DFT results

| Formula | Symmetry | Case | Theory | Result | experimental value |
|---|---|---|---|---|---|
| Ca₈CuNi₃ | Pm | - | r2SCAN | unit-cell parameter a 6.019 angstrom; cell length b 4.035 angstrom; length of lattice vector c 14.51 angstrom; mass per unit volume 2.639 g cm⁻³; average nearest-neighbor distance 2.738 angstrom; angle β between the conventional lattice vectors a and c 90.01 degrees | - |
| CoPt₄ | I4/mmm | ε_biax = -0.8% in the (001) plane | PBEsol | unit-cell parameter a 2.699 angstrom; length of lattice vector c 19.35 angstrom; mass per unit volume 19.77 g cm⁻³; average nearest-neighbor distance 2.639 angstrom; d_min(Co–first shell) 2.599 angstrom; d_max from Co to its first coordination shell 2.699 angstrom | - |
| Pd5PtSn8 | P2/m | - | r2SCAN | unit-cell parameter a 7.344 angstrom; cell length b 4.307 angstrom; length of lattice vector c 9.697 angstrom; mass per unit volume 9.375 g cm⁻³; average nearest-neighbor distance 2.717 angstrom; angle β between the conventional lattice vectors a and c 104.5 degrees | - |
| AuCuBr₆ | R3̄ | ε_biax = -1% in the (0001) plane | r2SCAN | unit-cell parameter a 6.511 angstrom; length of lattice vector c 17.40 angstrom; mass per unit volume 5.769 g cm⁻³; average nearest-neighbor distance 2.540 angstrom; d_min(Au–first shell) 2.572 angstrom; d_max from Au to its first coordination shell 2.572 angstrom | - |
| TiGa₂F₈ | C2/m | - | HSE06 | unit-cell parameter a 8.428 angstrom; cell length b 6.896 angstrom; length of lattice vector c 5.178 angstrom; mass per unit volume 3.746 g cm⁻³; average nearest-neighbor distance 1.871 angstrom; angle β between the conventional lattice vectors a and c 91.52 degrees | - |
| double perovskite Sr₂CrNbO₆ | - | moments aligned ferromagnetically | r2SCAN | unit-cell parameter a 7.895 angstrom; mass per unit volume 5.616 g cm⁻³; average nearest-neighbor distance 2.136 angstrom | Sr2CrNbO6 (Fm-3m): a = 7.873 Å (powder, Rietveld refinement) |
| NiZrO3 | R-3 | - | HSE06 | unit-cell parameter a 5.316 angstrom; length of lattice vector c 13.95 angstrom; mass per unit volume 5.774 g cm⁻³; average nearest-neighbor distance 2.037 angstrom | - |
| HfTiRh₆ | P4/mmm | ε_biax = +1.2% in the (001) plane | r2SCAN | unit-cell parameter a 5.550 angstrom; length of lattice vector c 3.808 angstrom; mass per unit volume 11.94 g cm⁻³; average nearest-neighbor distance 2.716 angstrom; d_min(Hf–first shell) 2.772 angstrom; d_max from Hf to its first coordination shell 2.775 angstrom | - |
| Sn₂MnTe₄ | C2/m | spin-parallel state | PBEsol | unit-cell parameter a 15.03 angstrom; cell length b 4.068 angstrom; length of lattice vector c 7.346 angstrom; mass per unit volume 6.593 g cm⁻³; average nearest-neighbor distance 2.814 angstrom | - |
| CoAsO₄ | P2/m | - | r2SCAN+rVV10 | unit-cell parameter a 4.480 angstrom; cell length b 2.828 angstrom; length of lattice vector c 4.850 angstrom; mass per unit volume 5.346 g cm⁻³; average nearest-neighbor distance 1.855 angstrom; angle β between the conventional lattice vectors a and c 90.21 degrees | - |
| C₁₂H₁₆CdN₂O₈ | C2/m | at p = 4.5 GPa | r2SCAN+D3(BJ) | unit-cell parameter a 13.44 angstrom; cell length b 6.185 angstrom; length of lattice vector c 8.416 angstrom; mass per unit volume 2.260 g cm⁻³; average nearest-neighbor distance 1.135 angstrom; d_min(C–first shell) 1.076 angstrom | - |
| In₂Ge | Fm3̄m | - | r2SCAN | unit-cell parameter a 6.828 angstrom; mass per unit volume 6.306 g cm⁻³; average nearest-neighbor distance 2.957 angstrom | - |
| As₂PTe₃ | Cm | - | r2SCAN+D3(BJ) | unit-cell parameter a 47.20 angstrom; cell length b 3.940 angstrom; length of lattice vector c 6.824 angstrom; mass per unit volume 5.942 g cm⁻³; average nearest-neighbor distance 2.626 angstrom; angle β between the conventional lattice vectors a and c 96.90 degrees | - |
| AuCoO₂ | P6₃/mmc | -1.5% strain applied along the [0001] axis | HSE06 | unit-cell parameter a 2.904 angstrom; mass per unit volume 11.02 g cm⁻³; average nearest-neighbor distance 1.947 angstrom; average transverse strain 0.454 % | - |
| CoPt3Ni2Si3 | Imm2 | +1% uniaxial strain along [001] | r2SCAN | unit-cell parameter a 2.851 angstrom; cell length b 4.250 angstrom; length of lattice vector c 19.89 angstrom; mass per unit volume 11.65 g cm⁻³; average nearest-neighbor distance 2.348 angstrom; d_min(Ni–first shell) 2.241 angstrom | - |
| Ge₄Sb₂S₇ | R3̄m | -1% strain applied along the [11̄00] axis | r2SCAN+rVV10 | unit-cell parameter a 3.807 angstrom; length of lattice vector c 65.44 angstrom; mass per unit volume 4.572 g cm⁻³; average nearest-neighbor distance 2.654 angstrom; d_min(Ge–first shell) 2.655 angstrom; d_max from Ge to its first coordination shell 2.715 angstrom | - |
| HfZr | P-6m2 | +1% biaxial strain in the (0001) plane | r2SCAN | unit-cell parameter a 3.251 angstrom; length of lattice vector c 5.063 angstrom; mass per unit volume 9.663 g cm⁻³; average nearest-neighbor distance 3.152 angstrom; d_min(Zr–first shell) 3.152 angstrom; d_max from Zr to its first coordination shell 3.251 angstrom | - |
| Ge₆SSeTe₄ | P3̄m1 | - | r2SCAN | unit-cell parameter a 4.120 angstrom; length of lattice vector c 20.11 angstrom; mass per unit volume 5.937 g cm⁻³; average nearest-neighbor distance 2.886 angstrom | - |
| V₃PO₇ | R3m | spin-parallel state | PBEsol | unit-cell parameter a 8.028 angstrom; length of lattice vector c 6.810 angstrom; mass per unit volume 3.877 g cm⁻³; average nearest-neighbor distance 1.726 angstrom | - |
| InGa₃BAs₅ | R3m | at p = 2 GPa | r2SCAN | unit-cell parameter a 3.919 angstrom; length of lattice vector c 48.55 angstrom; mass per unit volume 5.473 g cm⁻³; average nearest-neighbor distance 2.346 angstrom; d_min(Ga–first shell) 2.407 angstrom; d_max from Ga to its first coordination shell 2.430 angstrom | - |
| Ni₃Te₄ | R3̄m | at p = 15 GPa | r2SCAN | unit-cell parameter a 3.632 angstrom; length of lattice vector c 32.64 angstrom; mass per unit volume 9.170 g cm⁻³; average nearest-neighbor distance 2.508 angstrom; d_min(Te–first shell) 2.470 angstrom; d_max from Te to its first coordination shell 2.579 angstrom | - |
| Y₂Cu₂In | P4/mbm | - | r2SCAN | unit-cell parameter a 7.466 angstrom; length of lattice vector c 3.787 angstrom; mass per unit volume 6.604 g cm⁻³; average nearest-neighbor distance 2.762 angstrom; d_min(Y–first shell) 2.897 angstrom; d_max from Y to its first coordination shell 2.917 angstrom | - |
| Ti3Ru2Ga3 | P-62m | - | r2SCAN | unit-cell parameter a 6.887 angstrom; length of lattice vector c 3.038 angstrom; mass per unit volume 7.383 g cm⁻³; average nearest-neighbor distance 2.627 angstrom | - |
| YScAu2Si2 | P3m1 | - | r2SCAN | unit-cell parameter a 4.282 angstrom; length of lattice vector c 7.197 angstrom; mass per unit volume 8.486 g cm⁻³; average nearest-neighbor distance 2.648 angstrom; d_min(Y–first shell) 2.948 angstrom; d_max from Y to its first coordination shell 3.612 angstrom | - |